Compound  Space group  Case  Functional  Remark  Calculated E_g [eV]  measured
MgIn2HfO6  R-3  -1.5% uniaxial strain along [1-100]  PBEsol  -  2.6  -
IrNiGe2Si2  R-3m  -  TPSS  -  0.0  -
HfPdSi  Pnma  +1.5% biaxial strain in the (001) plane  HSE03  -  0.0  -
Ta₃NbC₄  Fmm2, orthorhombic  -  HSE06  -  0.0  -
BaAgTeF  P4/nmm, tetragonal  in the unit cell of EuAgTeF  PBEsol  -  1.5  -
Ta₃Ru  P4/mmm, tetragonal  ε_biax = -0.75% in the (001) plane  optPBE-vdW  -  0.0  -
NaLiV2Se3S  C2/m  +3% biaxial strain in the (001) plane  GW (G₀W₀@HSE06)  -  0.8  -
BeNa₂GeO₄  I-4, tetragonal  in the unit cell of BeAg₂GeO₄  r2SCAN  -  4.4  -
CuCN  R3m  -  HSE06+D3  doubtful: it relaxed to a cell whose proportions differ from the given one's by over 8%  4.2  -
C₁₀H₇Cl₂NO₃S  P-1, triclinic  -  HSE06+D3  -  3.8  -
RbRhS₂  R-3m, rhombohedral  -  QSGW  -  2.3  -
MgLiCuGeSTe₃  P1, triclinic  -  HSE06  -  1.4  -
CaLaAuCu  F-43m, cubic  -  HSE06  -  0.0  -
scheelite-type YVO₄  -  at 3 gigapascals  r²SCAN0  -  5.6  YVO4 (I41/amd) at ambient pressure: band gap 3.7 eV (host lattice of activated phosphor)
Sr₄Li₃AgTe₄F₄  I-42m, tetragonal  under uniaxial strain of -3% in the [110] direction  HSE06  -  3.1  -
MgSb₂O₆  P-42₁m, tetragonal  -  HSE06  -  1.8  MgSb2O6 (P42/mnm): optical gap 4.3 eV (powder, optical)
Zr₂AuNiCu₂In₂  P-4m2, tetragonal  -  HSE12s+SOC  -  0.0  -
D019 V3Sn  P63/mmc  -  HISS  -  0.0  V3Sn (A15, Pm-3n): band gap 0 eV (a metal, no gap)
C₁₀H₃₄N₄Na₂O₂₂P₄  P-1, triclinic  -  DD-r²SCANH  -  7.7  -
CsCl-type SrO  -  at 5 gigapascals  rSCAN  -  3.3  SrO (Fm-3m) at ambient pressure: band gap 5.8 eV
KCoO₂  P6₃/mmc, hexagonal  -  HSE06  -  4.0  -
LaPd₄Al₃  C2/m, monoclinic  -  HSE06  -  0.0  -
TaRuNiSi3  R3m  -  MN15-L  -  0.0  -
rock salt ZnTe  -  -  WC+SOC  -  0.0  ZnTe (F-43m): band gap 2.39 eV (2 K)